Simulation summary

Task: estimate the DFT-PBEsol result for HgIn2S4 (mercury indium sulfide) (space group I-4, tetragonal).
Answer: volume 25.2 Å³/atom
When HgIn2S4 (Fd-3m) is measured, the volume is 22.57 Å³/atom (diffraction).

Task: estimate the PBE0@PBE result for KLaSn2O6 (space group P4/mmm, tetragonal) (P = 5 GPa).
Answer: calculated smallest direct gap 4.859 eV

Task: estimate the DFT-PBE result for MgCdZn2O4 (space group Cm) (+2% biaxial strain in the (001) plane).
Answer: lattice constant a 12.51 Å, lattice constant b 3.439 Å, lattice constant c 5.764 Å, density 5.060 g/cm³, mean distance to the nearest neighbour 2.032 Å and shortest distance from Cd to its first shell of neighbours 2.179 Å

Q: What does AM05 give for GaP (gallium phosphide) (space group R-3m, rhombohedral) (under biaxial strain of +1% in the (11-20) plane)?
A: The calculated band gap is 0.75 eV.
In experiments on unstrained GaP (zincblende, F-43m), the band gap is 2.25 eV (300 K).

Task: estimate the DFT-PBEsol result for K2TaNbO6 (space group Amm2, orthorhombic) (under biaxial strain of +1.5% in the (001) plane).
Answer: longest distance from Nb to its first shell of neighbours 2.023 Å and strain normal to the (001) plane -1.035 %

Q: What does revPBE give for HgSO4 (mercuric sulfate) (space group F-43m, cubic) (remark: doubtful)?
A: The hole mass (harmonic mean over directions) is 6.425 m_e.

Task: estimate the r2SCAN+D3(BJ) result for AuF (gold(I) fluoride) (space group I4/mmm, tetragonal).
Answer: mean Fermi velocity 1.921 10⁵ m/s

Task: estimate the DFT-PBE result for a nanosheet of Bi2Sc2SeTe5 (remark: doubtful).
Answer: ionization energy 4.62 eV